Simulation summary

| Compound | Symmetry | Case | Functional | Remark | Result | experiment |
|---|---|---|---|---|---|---|
| Cu2ZrSTe2 | P-1 | neutral Te vacancy (4-fold site), 24-atom cell | r2SCAN | - | average outward relaxation of the first-neighbor shell around the defect 0.426 angstrom; greatest distance moved by any host atom 0.701 angstrom | - |
| Ta$_3$TiRu$_2$Rh$_2$Co$_4$Al$_4$ | Fmm2, #42 | - | PET-OMat-S (machine-learned potential) | - | cell volume per atom 14.0 Å³/atom | - |
| Ni3Bi2Te2 | - | (001) film, about 12 Å thick (on the ordered crystal's own axes), with Sb for the outermost Bi | PBEsol | - | work function 4.59 eV | - |
| (10-10)-oriented MgZnSSe surface | P6$_3$mc, #186 | thickness t = 6.9 Å | HSE06 | - | mean nearest-neighbour (NN) spacing 2.341 angstrom; separation of the film's two opposite outermost atomic planes 6.623 angstrom; shortest nearest-neighbor distance 2.213 angstrom | - |
| B19 MoIr | - | - | r2SCAN | - | a 4.435 angstrom; length of lattice vector b 2.764 angstrom; lattice constant c 4.826 angstrom; theoretical density 16.18 g/cm³; mean nearest-neighbour (NN) spacing 2.716 angstrom; average distance between Ir and its 12 nearest neighbours 2.758 angstrom | a = 4.429, b = 2.752, c = 4.804 Å (diffraction, on the paper's own axes) |
| Pt$_2$PdNi$_5$ | R3m, #160 | Ag-for-Ni substitution (site 1 of 5), x_Ag = 20% | PBEsol | - | a 2.671 angstrom; lattice constant c 50.81 angstrom; average bond length at the dopant site (12 nearest neighbors) 2.726 angstrom; change in average atomic volume 5.631 % | - |
| (10-10)-oriented CaMgAl surface | P-62m, #189 | thickness t = 13.5 Å | WC | doubtful | density of states within about 0.2 eV of the Fermi energy 0.612 states/eV per atom | - |
| RhPd | - | (0001) surface slab, approximately 9 Å in thickness, {0001}-oriented in the parent hexagonal frame, lithium in place of the outermost palladium | HSE06 | - | calculated electronic band gap 0.00 eV | - |
| Ni5Si | Cmmm | (010) surface, 5.1 Å film | LDA+SOC | - | magnetic moment per atom 0.18 μ_B/atom | - |
| Ni$_4$Co$_8$PdPt$_3$ | P3m1, #156 | - | PET-OMat-S (machine-learned potential) | - | bulk modulus 201 GPa | - |
| TlCuTiTe$_3$ | P-1, #2 | neutral Tl-on-Te antisite defect (next to 3 Ti), 36-atom simulation cell, with respect to the elemental phases | r2SCAN+rVV10 | - | formation energy 1.94 eV | - |
| Sc$_9$SbGe$_6$ | P1, #1 | middle pair | HSE12 | - | density of states within about 0.4 eV of the Fermi energy 0.376 states/eV per atom | - |
| Cs$_2$TaI$_6$ | Fm-3m, #225 | Te-for-I substitution, 1 in every 24 substituted | LDA | - | density of states within about 0.4 eV of the Fermi energy 0.652 states/eV per atom | - |
| AgCd$_2$AlS$_4$ | I-42m, #121 | Hg-for-Al substitution, 1 in every 4 substituted | r2SCAN | - | a 5.803 angstrom; lattice constant c 11.26 angstrom; average bond length at the dopant site (4 nearest neighbors) 2.526 angstrom; change in average atomic volume 1.862 % | - |
| (11-20)-oriented CdZn$_3$Se$_3$Te surface | P3m1, #156 | thickness t = 6.2 Å | PBEsol | - | calculated direct band gap 1.951 eV | - |
| ordered GaAs$_{0.25}$Sb$_{0.75}$ | Cm, #8 | Al-for-Ga substitution (site 2 of 6), x_Al = 6.25% | HSE06 | - | a 14.76 angstrom; length of lattice vector b 8.533 angstrom; lattice constant c 7.371 angstrom; average bond length at the dopant site (4 nearest neighbors) 2.586 angstrom; change in average atomic volume 0.051 % | - |